Calculated properties

With r²SCAN, we obtain for rhombohedral Al$_2$Ti$_2$N [R-3m, #166] a mean atomic volume of 13.9 Å^3/atom.
Calculations on Zn$_3$Ca$_3$Te$_2$O$_{12}$ garnet with HSE06 yield a mean atomic volume of 12.5 Å^3/atom. Experimentally, Zn3Ca3Te2O12 (Ia-3d) has a volume of 12.60 Å³/atom (diffraction).
Calculations on Co3OsIr2 [Amm2] with r²SCAN yield a mean atomic volume of 12.5 Å^3/atom.
Calculations on orthorhombic OsC$_2$O$_2$I$_2$ [Fdd2, #43] with r2SCAN+rVV10 yield a mean atomic volume of 22.1 Å^3/atom.